First-principles data

Al1 Au1 Mn1 Ru1 in F-43m, No. 216
functional: HSE06
volume per atom: 15 Å³ per atom

pyrite-type PdSe2, under 8 GPa pressure
functional: PBEsol
calculated band gap Eg: 0.0 eV
observed: PdSe2 (layered pentagonal, Pbca) at ambient pressure: band gap 0.5 eV (optical transmission and reflection)

InGaAlBN4 in I-4
functional: r2SCAN
remark: without LO-TO splitting
maximum zone-center phonon frequency (no LO-TO splitting): 757 cm⁻¹

Y3GaN in Pm-3m, +0.8% uniaxial strain along [001]
functional: PBEsol
electrical resistivity at 300 K: 26 micro-ohm cm

Al1 As1 Ga4 Sb4 in R3m, No. 160
functional: SOGGA
DOS near EF (about ±0.2 eV): 0.034 states/eV per atom

Sr2SiS4 in P21/m
functional: PBEsol
heat of formation: -1.6 eV per atom

Mg2 Se1 Te1 in R3m, No. 160, -3.6% biaxial strain parallel to (0001), zero out-of-plane strain
functional: vdW-DF-cx
E_strain: 24.67 meV atom⁻¹
mean in-plane stress σ∥ (positive = tensile): -3.847 GPa

Cd1 In1 Ni1 Rh1 in F-43m, No. 216
functional: RPA@r²SCAN
heat of formation: -0.2 eV per atom

Ge2 Ti2 V1 Zr1 in P-4m2, No. 115, biaxial ε∥ = -1.5%, (001) plane
functional: HSE06
volume per atom: 16 Å³ per atom

Br1 Ca2 I1 O1 in C2/m, No. 12
functional: PBEsol
vt (polycrystal): 1.580 km/s
Debye temperature (elastic): 175.1 K

C2 Ge2 Sn1 Ti3 in Pmm2, No. 25
functional: r2SCAN
remark: doubtful: it relaxed to a cell whose proportions differ from the given one's by over 8%
heat of formation: 0.1 eV per atom

Se1 Zn1 in Fm-3m, No. 225
functional: r²SCAN+D3(BJ)
remark: doubtful: it includes the strain energy of another functional's geometry
heat of formation: -0.5 eV per atom
observed: Se1 Zn1 (F-43m): formation enthalpy -163 kJ/mol (298 K)

F5 In1 Ti1 in Imm2, No. 44
functional: HSE06
calculated lowest direct bandgap: 3.012 eV

Be3 Mg1 S3 Se1 in P3m1, No. 156
functional: BLYP+U
remark: without LO-TO splitting
maximum zone-center phonon frequency (no LO-TO splitting): 595 cm⁻¹

BeMgSn2P4 in I-42m
functional: PBEsol
CBM effective mass: 0.16 m₀

Cd1 Pb1 Se1 Te1 in R3m, No. 160
functional: PBEsol
Hill shear modulus: 21.78 GPa
Young's modulus E in the Hill approximation: 57.81 GPa
C11: 83.83 GPa
C12: 40.49 GPa
C13: 44.12 GPa
C33: 75.91 GPa

Cu2 Ga1 Rh1 in P4/mmm, No. 123
functional: SCAN
DOS near EF (about ±0.2 eV): 0.214 states/eV per atom
Fermi-surface average of vF: 7.023 10⁵ m/s

V2CSn MAX phase
functional: PBEsol
volume per atom: 13 Å³ per atom

MnRuNiAl in F-43m
functional: PBEsol+DMFT
largest long-lived d-shell local moment in the paramagnetic state: 3.342 Bohr magnetons
max. instantaneous d moment: 3.553 Bohr magnetons

NiAs-type NbS, biaxial ε∥ = -1.5%, (10-10) plane
functional: HISS
DOS near EF (about ±0.2 eV): 0.469 states/eV per atom
Fermi-surface average of vF: 7.594 10⁵ m/s
E_strain: 8.166 meV atom⁻¹
mean in-plane stress σ∥ (positive = tensile): -5.865 GPa

Cu1 Ga1 Ni2 in I4/mmm, No. 139
functional: r2SCAN
volume per atom: 11 Å³ per atom

C3 Ge3 Si2 in Fmm2, No. 42
functional: LDA
calculated band gap Eg: 0.2 eV

Br1 F5 in Cmc2_1, No. 36, under 3 GPa pressure
functional: HSE06+D3(BJ)
volume per atom: 13 Å³ per atom

Cu2 Nb1 in P6/mmm, No. 191
functional: r2SCAN
basal-plane ρλ: 32.15 10⁻¹⁶ Ω m²
(ρλ)_c: 8.026 10⁻¹⁶ Ω m²

Mg1 Nb1 Ni2 in P4/mmm, No. 123
functional: AM05
heat of formation: -0.1 eV per atom

C1 Sn3 Ta1 in Pm-3m, No. 221
functional: HSE06
heat of formation: 1.3 eV per atom

As2 Bi1 Sc3 in P-3m1, No. 164
functional: MACE-MPA-0 (machine-learned potential)
heat of formation: -1.1 eV per atom

Mo3 Nb2 Ti1 in P4/mmm, No. 123
functional: PBEsol
volume per atom: 16 Å³ per atom

Bi2 Ca1 S4 in R-3m, No. 166
functional: r²SCAN+rVV10
volume per atom: 25 Å³ per atom

Cs2 Ir3 Rb1 S6 in Cm, No. 8
functional: PBEsol
remark: doubtful
CBM effective mass: 0.47 m₀

Ga1 Ge1 Mn2 in Fm-3m, No. 225
functional: PBEsol
remark: without LO-TO splitting
maximum zone-center phonon frequency (no LO-TO splitting): 253 cm⁻¹

zircon ScVO4, under 2 GPa pressure
functional: HSE06
volumetric strain: -1.183 %